## Cr3Si-type Mo3Si
r2SCAN+D3(BJ)-ATM+SOC results
heat of formation: -0.35 eV per atom
experiment: formation enthalpy -116.4 kJ/mol (298 K, Knudsen effusion)

## L1₂-ordered AgPt3
DFT (r2SCAN) results
average volume per atom: 15.7 Å³/atom
experiment: volume 14.83 Å³/atom (diffraction)

## Rb2SrCaAs2 (P-4m2)
SCAN results
average volume per atom: 37.2 Å³/atom

## orthorhombic ZnCoFeSi (Pmma), (2+2) SL
PET-OMat-S (machine-learned potential) results
bulk modulus B: 175 GPa

## VRu2Si (Fm-3m)
TM results
remark: not the ground state
total magnetic moment per atom: 0.25 Bohr magnetons per atom

## tetragonal RhLaBC (P4/nmm)
vdW-DF-cx results
DOS near EF (about ±0.4 eV): 0.641 states/eV per atom

## PbAt2, sheet, two layers, parallel, At over a deeper At
r2SCAN+rVV10 results
CBM depth below vacuum: 3.83 eV

## monoclinic Cd3Mg3S2Te4 (Cm)
DFT (PBEsol) results
average volume per atom: 29.7 Å³/atom